First-principles data

* Nb6AsSeS6 in Pm: r2SCAN meta-GGA volume 20.1 Å³/atom
* SrGe in P212121, No. 19: DFT (PBEsol) volume 27.6 Å³/atom; vs experimental value: SrGe (Cmcm): volume = 28.46 Å³/atom (diffraction)